[PBE] BaPtAs in P213, (001) face, t_film = 13.6 Å: WF = 3.2 eV
[PW91] WC-type MoN in P-6m2, (11-20) surface, 7.2 Å film: WF = 4.4 eV; vs experiment: MoN (phase not stated): work function = 5.33 eV (capacitor top electrode material)
[PBEsol] BaFe2PAs in I4mm, (100) face, t_film = 3.8 Å (remark: doubtful): WF = 4.3 eV
[PBE+D3(BJ)] BaSi2 in P6/mmm, (11-20) face, t_film = 4.1 Å: WF = 3.3 eV
[PBE] δ′-Ti2N, (110) face, t_film = 5.8 Å: WF = 3.3 eV
[PBEsol] InTe, substitutional Pb on the In site in a sheet, dopant: Pb, 12.5% (remark: doubtful: the k-mesh, or the interpolation on it, may be too coarse): WF = 4.3 eV
[PBEsol] AuGe2, slab cut parallel to the (311) plane, with a thickness of about 8 Å: WF = 4.5 eV
[r2SCAN] TiNbO4 in Cmmm, (010) face, t_film = 13.6 Å: WF = 4.4 eV
[LDA] Ru2PtNi in Cm, (010) face, t_film = 6.6 Å: WF = 5.1 eV
[PBE] ordered Ta0.5Nb1.5Mo in P-3m1, (11-20) face, t_film = 6.8 Å: WF = 4.7 eV
[PBE] GeSi3C3Sn in P3m1, (11-20) face, t_film = 8.4 Å: WF = 4.7 eV
[PBE] CoSi2, slab cut parallel to the (111) plane, with a thickness of about 12 Å: WF = 5.0 eV
[vdW-DF-cx] IrTe2 in Pa-3, (001) face, t_film = 6.5 Å: WF = 4.7 eV; vs experiment: IrTe2 (P-3m1): work function = 5.3 eV (single crystal, (001) face, 298 K, photoemission secondary-electron edge)
[PBEsol] TiRuSi, slab cut parallel to the (001) plane, slab thickness of about 7 Å, indexed in the ordered cell, Si atoms nearest the surface replaced with Al: WF = 3.4 eV
[r2SCAN+D3(BJ)] Sc2VN3 in P-3m1, (10-10) face, t_film = 8.0 Å: WF = 3.0 eV
[r2SCAN] WMo5 in P2/m, (100) surface, 8.1 Å film: WF = 4.1 eV
[r2SCAN] CoPdGe2 in Pmn21, (100) face, t_film = 8.5 Å: WF = 4.6 eV
[WC] Li2Mg4CoAu in R-3m, (11-20) surface, 11.3 Å film: WF = 3.5 eV
[PBE] TiVSi4 in F222, (110) surface, 6.1 Å film: WF = 4.2 eV
[PBEsol] PtCoOSe in R3m, (11-20) face, t_film = 9.2 Å: WF = 5.1 eV
[PBE] YPb3 in Pm-3m, (111) face, t_film = 11.3 Å: WF = 3.7 eV
[PBE] VSe in P63/mmc, (10-10) face, t_film = 15.8 Å: WF = 4.5 eV
[LDA] SnSi2CGe2 in Imm2, (010) surface, 7.7 Å film: WF = 5.1 eV
[PBEsol] TiPtSi2, slab cut parallel to the (010) plane, slab thickness of about 9 Å, indexed in the ordered cell, Si atoms nearest the surface replaced with Ge: WF = 4.6 eV
[r2SCAN] Mg2Sn, slab cut parallel to the (111) plane, around 12 angstroms thick, outermost magnesium swapped out for mercury: WF = 4.1 eV
[vdW-DF] 3R-CaSi2 in R-3m, (11-20) face, t_film = 3.8 Å (remark: doubtful): WF = 2.9 eV
[PBEsol] MnFeNi2 in I-4m2, (100) face, t_film = 7.0 Å (remark: not the ground state): WF = 4.7 eV
[PBEsol] TaWGe4 in Cmmm, (100) face, t_film = 7.1 Å: WF = 4.4 eV
[PBE] 1T-NbSe2, 2D sheet, 2-layer-thick film: WF = 5.0 eV; vs experiment: NbSe2 (P63/mmc): work function = 5.9 eV
[optB86b-vdW] white tin (Sn), (100) face, t_film = 11.7 Å: WF = 4.1 eV; vs experiment: work function = 4.4 eV ((100) face)
[PBE] NbV2Si6 in C222, (001) face, t_film = 12.9 Å: WF = 4.2 eV
[PBE] MnFe2Co in P3m1, (11-20) face, t_film = 3.7 Å (remark: doubtful: the cells may differ in a second way, such as a distortion that only some of them made, so their differences needn't come from the stated change): WF = 4.3 eV